Simulation summary

We ran DFT-r2SCAN on a neutral Y vacancy defect in YScIr3Al (space group R3m, No. 160) (in the yttrium-rich limit) and found that its defect formation energy is 3.22 eV.
We ran DFT-r2SCAN on A-site-ordered perovskite SrCu3Sn4O12 (100) and found that its surface energy is 2.50 J/m2.
We ran DFT-HSE06 on KBaGdMo3O12 (space group C2) and found that its computed least direct gap is 5.12 eV.
When Sb incorporated on the Ge sublattice in Ba5Ge2N6 (space group C2/c, No. 15) is calculated with the study of a defect (r2SCAN, against HSE06's band edges), the defect's formation energy in mid-gap, under the growth that favours it is 2.99 eV and the defect's formation energy in mid-gap on its cheapest site, under the growth that favours it is 2.99 eV.
We ran DFT-HSE06 on Ca2NiN2 (space group I4/mmm, No. 139) and found that its computed least direct gap is 2.71 eV.
We ran DFT-r2SCAN on the (011) surface of ZrCoNi (space group Imma) and found that its surface energy is 2.23 J/m2.
When PdSb2O6 (space group P-31m) is calculated with DFT-r2SCAN, the density is 6.69 g/cm³, the energy above competing phases is 15 meV/atom and the cohesive energy is 4.13 eV/atom.
We ran r2SCAN+U, scaled to measurement on Tl2Mg3Cl8 (space group C2/m, No. 12) and found that its energy of Mn²⁺'s emission from r2SCAN+U is 1.97 eV.
We ran DFT-HSE06 on SrCdGeS4 (space group Ama2) and found that its computed least direct gap is 3.40 eV. Experimentally, it has a band gap of 2.6 eV (powder).
When CaCo2Si3 (space group Cmcm) is calculated with r2SCAN+rVV10, the bulk modulus is 147 GPa.
When the (101) surface of ScMgCd14 (space group P4/mmm) is calculated with RPBE (remark: relaxed again to a volume 10% larger than its try's), the adsorption energy of H by RPBE is 0.04 eV, the adsorption energy of O by RPBE is -0.99 eV and the adsorption energy of H less that of O by RPBE is 1.03 eV.
We ran r2SCAN with spin-orbit coupling on YBiSe3 (space group R3m, No. 160) and found that its spin splitting at the valence edge in r2SCAN is 98 meV, its linear coefficient of the valence edge's spin splitting in r2SCAN is 1.11 eV Å, its share of Rashba's pattern in the valence edge's spins in r2SCAN is 100 %, its share of the valence edge's spins on one axis in r2SCAN is 50 % and its overall share of the valence edge's spins on one axis in r2SCAN is 50 %.
We ran the study of doping limits (r2SCAN, against HSE06's band edges) on La3Cu3Bi4 (space group I-43d, No. 220) and found that its n-type doping limit below the conduction-band bottom is 0.23 eV and its p-type doping limit above the valence-band top is -0.43 eV.
We ran DFT-r2SCAN on NaLaTe2 (space group R-3m, No. 166) and found that its energy of formation is -1.67 eV/atom.
We ran DFT-HSE06 on GeV2O6 (space group P-1, No. 2) and found that its volume is 10.3 Å³/atom.
When CuZn15Hf16O48 (space group P1, No. 1) is calculated with DFT-r2SCAN, the bulk modulus is 192 GPa.